Simulation summary

crystal, space group, case, method, remark, result, experiment
Nb4Rh, "R-3m, no. 166", -, MACE-MPA-0 (machine-learned potential), without LO-TO splitting, maximum zone-center phonon frequency (no LO-TO splitting) 213 1/cm, -
Sn2PbSi, "C2, no. 5", constrained to the Sn2GeSi lattice, DFT (PBEsol), -, average nearest-neighbour interatomic distance 2.452 Å; Pb-site bond length averaged over the 4 nearest neighbours 2.701 Å, -
Na2LiAg3C6, R32, +2.25% uniaxial strain along [11-20], r2SCAN meta-GGA, without LO-TO splitting, maximum zone-center phonon frequency (no LO-TO splitting) 2010 1/cm, -
CdO, "P63mc, no. 186", -, PET-OMat-S (machine-learned potential), without LO-TO splitting, maximum zone-center phonon frequency (no LO-TO splitting) 441 1/cm, "CdO (rocksalt, Fm-3m): highest zone-centre phonon = 262 cm⁻¹ (infrared measurements)"